First-principles data

compound & space group & system & method & remark & result & experiment \\
\hline
W & Im-3m & -1% biaxial strain in the (001) plane & DFT (LDA) & - & ρλ perpendicular to the c-axis 7.342 10⁻¹⁶ Ω m²; out-of-plane (c-axis) ρλ product 7.532 10⁻¹⁶ Ω m² & - \\
rock-salt LuS & Fm-3m & +1.5% biaxial strain in the (001) plane, other dimensions held & PET-OMat-S (machine-learned potential) & - & total energy per atom referenced to zero strain 6.130 meV/atom; mean biaxial stress (tension positive) 3.253 GPa & - \\
Sr2ZnN2 & I4/mmm & - & DFT (r2SCAN) & - & average volume per atom 19.1 Å³ per atom & volume 19.24 Å³/atom (diffraction) \\
rock-salt LaSb & - & - & DFT (LDA) & - & average volume per atom 33.0 Å³ per atom & volume 33.93 Å³/atom (diffraction) \\
B2 MgAu & Pm$\bar{3}$m, cubic & - & DFT-PBEsol & - & electronic DOS in a window of about ±0.2 eV centered on the Fermi energy 0.272 states/eV per atom; avg. Fermi velocity v$_F$ 13.03 10⁵ m/s; direction-averaged ω$_p$ 8.809 eV; ρ$_{0λ}$ averaged over transport directions 8.780 10⁻¹⁶ Ω m² & - \\
LiZnP & F$\bar{4}$3m, cubic & -1.5% uniaxial strain along [001] & DFT (LDA) & - & total energy per atom referenced to zero strain 1.303 meV/atom; uniaxial stress (tension positive) -1.921 GPa & - \\
AlCu & P$\bar{6}$m2, hexagonal & - & DFT (r2SCAN) & - & E$_{form}$ -0.14 eV atom⁻¹ & AlCu (C2/m): formation enthalpy -9.8 kcal/mol (298 K) \\
CuRu$_3$ & P4/mmm, tetragonal & - & DFT-PBEsol & - & ρ$_{0λ}$ averaged over transport directions 5.061 10⁻¹⁶ Ω m²; ρλ perpendicular to the c-axis 4.159 10⁻¹⁶ Ω m²; out-of-plane (c-axis) ρλ product 8.941 10⁻¹⁶ Ω m²; Hill-averaged Poisson ratio 0.286; longitudinal wave speed c$_L$ in a polycrystal 6.302 km s⁻¹; polycrystalline transverse sound velocity 3.448 km s⁻¹ & - \\
TaNb$_2$ & Fd$\bar{3}$m, cubic & on the lattice of TaV2 & PET-MAD-S 1.6 (machine-learned potential) & without LO-TO splitting & highest-frequency Γ mode without LO–TO splitting 503 cm⁻¹ & - \\
B$_2$NP & I$\bar{4}$2d, tetragonal & +1% biaxial strain in the (110) plane & SevenNet-0 (machine-learned potential) & - & total energy per atom referenced to zero strain 1.666 meV/atom; mean biaxial stress (tension positive) 3.135 GPa & - \\
Ti3W3Al2 & R32 & - & revPBE & - & electronic DOS in a window of about ±0.2 eV centered on the Fermi energy 1.109 states/eV per atom & - \\
HfZrTi$_2$N$_4$ & I$\bar{4}$m2, tetragonal & - & PET-MAD-S 1.6 (machine-learned potential) & without LO-TO splitting & highest-frequency Γ mode without LO–TO splitting 546 cm⁻¹ & - \\
zinc-blende ZnSe & F$\bar{4}$3m, cubic & +2% biaxial strain in the (001) plane, other dimensions held & HSE06@PBE & - & theoretical E$_g$^dir 2.149 eV & unstrained ZnSe (F-43m): band gap 2.58 eV (298 K) \\
WHfN$_2$ & P$\bar{6}$m2, hexagonal & - & DFT-PBEsol & - & lowest optical phonon frequency at Γ (imaginary shown as negative) 130.4 cm⁻¹ & - \\
BaCl$_2$ & Fm$\bar{3}$m, cubic & on the lattice of SrCl2 & DFT-PBEsol & - & Hill-averaged Poisson ratio 0.394; longitudinal wave speed c$_L$ in a polycrystal 4.424 km s⁻¹; polycrystalline transverse sound velocity 1.850 km s⁻¹; elastic-constant Debye temperature T$_D$ 206.5 K & - \\
In$_3$P$_2$As & P3m1, trigonal & - & DFT-PBE & - & E$_{form}$ -0.25 eV atom⁻¹ & - \\
NbCu & I41/amd & - & DFT-PBE & - & theoretical band gap E$_g$ 0.00 eV & - \\
rock-salt TiN & Fm$\bar{3}$m, cubic & +1.6% uniaxial strain along [111] & DFT-PBEsol & - & intrinsic resistivity at 300 K 14.8 μΩ·cm & unstrained TiN (face-centred cubic, Fm-3m): resistivity 25 μΩ cm (298 K) \\
ordered Ga$_{0.5}$Al$_{0.5}$N & R3m, rhombohedral & +1.6% biaxial strain in the (0001) plane, other dimensions held & PBE0@PBE & - & theoretical E$_g$^dir 4.428 eV & - \\
NbIr & P4/mmm & - & MACE-MPA-0 (machine-learned potential) & - & E$_{form}$ -0.51 eV atom⁻¹ & - \\
w-BN & - & - & hybrid DFT (HSE06) & - & theoretical E$_g$^dir 9.985 eV & BN (hexagonal (layered), P63/mmc): smallest direct gap 6.42 eV (film, 300 K, photocurrent excitation spectroscopy) \\
Li$_3$Sb & Fm$\bar{3}$m, cubic & - & hybrid DFT (HSE06) & - & theoretical E$_g$^dir 2.997 eV & Li3Sb (Fm-3m): smallest direct gap 3.1 eV (film, optical) \\
fcc Ca & Fm$\bar{3}$m, cubic & - & DFT-PBEsol & - & unit-cell parameter a 5.456 Å; ρ$_{calc}$ 1.639 g/cm^3; average nearest-neighbor distance 3.858 Å; d$_{min}$(Ca–first shell) 3.858 Å; longest Ca bond length in the first coordination shell 3.858 Å & a = 5.56 Å (α, fcc, 298 K), density 1.55 g/cm³ (fc cubic, 293 K) \\
C15 Laves phase BaRh$_2$ & - & - & DFT-PBEsol & - & ρ$_{calc}$ 9.748 g/cm^3; average nearest-neighbor distance 2.902 Å; unit-cell parameter a 7.762 Å; ⟨d⟩ from the Rh site to its 6 NNs 2.744 Å & a = 7.852 Å (C15) \\